Computed values

Within r2SCAN+U, Ti2VO5 in Cmcm is found to have a bulk modulus of 189 GPa. Li3Nd3Te2O12 in Ia-3d was studied in PBEsol, where its bulk modulus equals 121 GPa. Within r2SCAN+rVV10, ThSiTe in I4/mmm is found to have a bulk modulus of 81 GPa. Ca3Be2Si4 in P-62m was studied in r²SCAN, where its bulk modulus equals 69 GPa. inverse spinel magnesium ferrite in P4122 was studied in r2SCAN+U, where its bulk modulus equals 184 GPa. In the lab, MgFe2O4 (spinel, Fd-3m) shows a bulk modulus of 170.5 GPa (300 K, powder XRD equation of state). Cu2MnSnTe4 in I-42m was studied in r2SCAN+rVV10, where its bulk modulus equals 51 GPa. Within r²SCAN, MnSc2O4 in Imma is found to have a bulk modulus of 165 GPa. Within r2SCAN+rVV10, K3GeTe3 in C2/c is found to have a bulk modulus of 13 GPa. Within r2SCAN+rVV10, Lu3SnC in Pm-3m is found to have a bulk modulus of 99 GPa. Within r²SCAN, Gd3Y13O24 in P1 is found to have a bulk modulus of 147 GPa. Within r²SCAN, Ba8Ta7MoO16N8 in P4mm is found to have a bulk modulus of 128 GPa. Li2Ti2Sb2O in I4/mmm was studied in r²SCAN, where its bulk modulus equals 59 GPa. Within r²SCAN, Sc2OsPt in Fm-3m is found to have a bulk modulus of 170 GPa. LiRh2As in Fm-3m was studied in r²SCAN, where its bulk modulus equals 183 GPa. Y4AsTe3 in Cmmm was studied in PBEsol, where its bulk modulus equals 69 GPa. Within r²SCAN, yttrium dialuminide in Fd-3m is found to have a bulk modulus of 86 GPa. Measurements on YAl2 (Fd-3m) find a bulk modulus of 80 GPa.